Q: What does DFT (PBEsol) give for SrNb$_2$O$_6$ (space group #51)?
A: The ΔH$_f$ is -2.9 eV/atom.

Q: What does r2SCAN+rVV10 give for 4Hc-TaSe$_2$?
A: The density of states N(E) averaged over approximately E$_F$ ± 0.4 eV is 0.634 states/eV per atom.

Q: What does r2SCAN meta-GGA give for La$_4$BiSbSe$_2$ (space group #10) (remark: without LO-TO splitting)?
A: The highest Γ-point phonon frequency is 153 cm^-1.

Q: What does SevenNet-0+D3(BJ) (machine-learned potential) give for La$_2$Y$_3$ScSe$_9$ (space group #156) (remark: without LO-TO splitting)?
A: The highest Γ-point phonon frequency is 198 cm^-1.

Q: What does SCAN+rVV10 give for Hf$_4$ZrS$_9$Te (space group #156) (+1% equibiaxial strain in (0001))?
A: The density of states N(E) averaged over approximately E$_F$ ± 0.4 eV is 0.193 states/eV per atom.

Task: estimate the r2SCAN meta-GGA result for Be$_4$FeGe (space group #216).
Answer: ΔH$_f$ 0.0 eV/atom

Q: What does DFT (PBEsol) give for Mg$_5$HgS$_4$Se$_2$ (space group #156) (-1.5% equibiaxial strain in (11-20))?
A: The hole eff. mass (directional harmonic avg.) is 0.450 m0, the median energy of optical transitions is 5.991 eV, the E$_{strained}$ − E$_{unstrained}$ is 2.260 meV per atom and the average in-plane stress (σ$_{xx}$ + σ$_{yy}$)/2 (tensile > 0) is -0.947 GPa.

Task: estimate the PBEsol+DMFT result for Cs3NbO8 (space group I-42m).
Answer: computed energy band gap 4.3 eV

Q: What does r2SCAN meta-GGA give for Ga$_2$Al$_4$As$_5$P (space group #156)?
A: The atomic volume is 22 Å³ per atom.

Q: What does r2SCAN meta-GGA give for Ta$_2$V$_3$Rh (space group #166)?
A: The ΔH$_f$ is -0.3 eV/atom.

Q: What does DFT (PBEsol) give for PtSn4 (space group P3121)?
A: The density of states N(E) averaged over approximately E$_F$ ± 0.4 eV is 0.394 states/eV per atom, the modulus of rigidity (Hill average) is 27.71 GPa, the E$_{VRH}$ is 74.09 GPa, the elastic tensor component C$_{11}$ is 110.6 GPa, the elastic tensor component C$_{12}$ is 60.20 GPa and the elastic tensor component C$_{13}$ is 56.00 GPa.

Task: estimate the r2SCAN+D3(BJ) result for BiSb$_3$S$_3$ (space group #166) (-2% equibiaxial strain in (0001)).
Answer: atomic volume 27 Å³ per atom

Q: What does HSE06@PBE give for MgZn$_2$O$_3$ (space group #119) (-1% equibiaxial strain in (110))?
A: The computed smallest direct gap is 3.235 eV.
In experiments on MgZn2O3 (alloy, P63mc), the band gap is 3.99 eV (film, optical transmission).

Q: What does r2SCAN meta-GGA give for Ba$_4$CuO$_5$ (space group #87)?
A: The atomic volume is 19 Å³ per atom.

Q: What does rev-vdW-DF2 give for HfTi$_4$N$_5$ (space group #71) (+0.5% uniaxial deformation along [010])?
A: The density of states N(E) averaged over approximately E$_F$ ± 0.2 eV is 0.417 states/eV per atom.

Task: estimate the DFT (PBEsol) result for Ba$_5$Ga$_5$Al (space group #187).
Answer: density of states N(E) averaged over approximately E$_F$ ± 0.4 eV 0.633 states/eV per atom

Task: estimate the DD-r2SCANH result for tetragonal SiS$_2$ (+3.6% shear, axes [110] and [001]).
Answer: computed smallest direct gap 5.050 eV

Q: What does PBEsol+DMFT give for Mo$_2$GaC MAX phase?
A: The highest long-lived on-site d-electron moment in the paramagnetic (PM) phase is 0.106 μB, the largest instantaneous d-electron local moment is 1.746 μB and the quasiparticle mass enhancement is 1.098.

Task: estimate the HSE06 hybrid DFT result for MnAl$_2$SnO$_6$ (space group #146).
Answer: compression modulus 198 GPa

Task: estimate the AM05 result for HfFeRhTl (space group #216).
Answer: ΔH$_f$ -0.1 eV/atom

Q: What does PET-OMat-S (machine-learned potential) give for LuAu$_2$ (space group #191) (+1.2% uniaxial deformation along [0001]) (remark: without LO-TO splitting)?
A: The highest Γ-point phonon frequency is 151 cm^-1.

Q: What does r2SCAN meta-GGA give for Hf$_2$MnCo$_3$ (space group #194) (remark: not the ground state)?
A: The atomic volume is 14 Å³ per atom.

Task: estimate the AM05 result for cubic perovskite LaScO$_3$.
Answer: computed smallest direct gap 2.753 eV
Experimentally, LaScO3 (Pnma) has a band gap of 6.0 eV (onset of optical conductivity).

Task: estimate the r2SCAN meta-GGA result for ZnCdSn$_4$O$_6$ (space group #6).
Answer: electron effective mass 0.86 m0

Task: estimate the DFT (PBEsol) result for ZnMn$_2$SnO$_6$ (space group #146) (treated as non-magnetic).
Answer: atomic volume 10 Å³ per atom

Task: estimate the MACE-MPA-0 (machine-learned potential) result for Rb$_5$AuO$_2$Se (space group #123).
Answer: atomic volume 33 Å³ per atom

Task: estimate the HSE06 hybrid DFT result for CdHgZn2Te4 (space group Pm) (-2.4% biaxial strain in the (001) plane).
Answer: maximum first-shell bond length around tellurium 2.794 Å and out-of-plane strain normal to (001) 2.192 %

Task: estimate the DFT (PBEsol) result for ZrMoGe4 (space group F222).
Answer: atomic volume 16 Å³ per atom

Q: What does r2SCAN meta-GGA give for Sc$_4$AuAg$_2$Cd (space group #166) (+1% uniaxial deformation along [0001])?
A: The lattice parameter a is 4.844 Å, the unit cell dimension c is 24.00 Å, the density is 7.201 g/cm3, the mean nearest-neighbour distance is 2.911 Å, the shortest Cd–neighbor distance in the first coordination shell is 3.014 Å and the maximum first-shell bond length around cadmium is 3.342 Å.

Q: What does rev-vdW-DF2 give for AuCl$_3$ (space group #14) (+0.75% equibiaxial strain in (001))?
A: The atomic volume is 26 Å³ per atom.
In experiments on unstrained AuCl3 (P21/c), the volume is 26.81 Å³/atom (diffraction).

Q: What does DFT (PBEsol) give for Cd$_2$HgMgTe$_4$ (space group #8)?
A: The atomic volume is 34 Å³ per atom.

Q: What does DD-RSH-CAM give for Mg$_2$GeS$_4$ (space group #164) (lattice fixed to that of Mg$_2$SiS$_4$)?
A: The computed smallest direct gap is 3.381 eV.